DFT results

Calculations on CoAgAl2 intermetallic (#123) ((001)-plane biaxial strain: -3.6%) with PET-OMat-S (machine-learned potential) yield an average volume per atom of 14 Å3/atom.

With GGA-PBEsol, we obtain for FePtNi2 intermetallic (#47) ((001)-plane biaxial strain: +1.6%) an average volume per atom of 12 Å3/atom.

With PBE+U, we obtain for zinc vanadium oxide (Zn2V3O8) (#159) an average volume per atom of 11 Å3/atom.

Measurements on SiC (24-layer polytype, R3m) find a volume of 10.37 Å³/atom (diffraction). Calculations on SiC (#194) with non-SCC DFTB (tight binding) yield an average volume per atom of 12 Å3/atom.

Calculations on Mn4Pd2AlBi intermetallic (#8) with GGA-PBEsol (remark: not the ground state) yield an average volume per atom of 15 Å3/atom.

With PET-OMAD-S (machine-learned potential), we obtain for Ga6PAs4Sb (#146) an average volume per atom of 23 Å3/atom.

With GFN1-xTB (tight binding), we obtain for TiPtS2Se2 (#164) ((0001)-plane biaxial strain: +2%) (remark: doubtful: it relaxed to a cell whose proportions differ from the given one's by over 8%) an average volume per atom of 18 Å3/atom.

With SevenNet-0+D3(BJ) (machine-learned potential), we obtain for CuInP2Se6 (P-31c) (+0.75% biaxial strain in the (0001) plane) an average volume per atom of 23 Å3/atom.